Formula & Symmetry & System & Method & Remark & Result & experiment \\
\hline
BiO2 & C2/c, no. 15 & - & HISS & - & cell volume per atom 14.0 Å^3/atom & volume 13.98 Å³/atom (diffraction) \\
BAl2PAs2 & I-4m2, no. 119 & - & PET-MAD-S 1.6 (machine-learned potential) & without LO-TO splitting & highest-frequency Γ mode without LO–TO splitting 593 cm-1 & - \\
ordered In0.75Al0.25As & P3m1, no. 156 & - & hybrid DFT (HSE06) & - & calculated direct band gap 0.812 eV & - \\
Sr2AuBiO6 & C2/m & -0.8% biaxial strain in the (010) plane & DFT (r2SCAN) & - & lowest zone-center optical phonon frequency (negative if imaginary) 78.64 cm-1; direction-averaged optical dielectric constant 4.960; n∞ (orientational average) 2.227 & - \\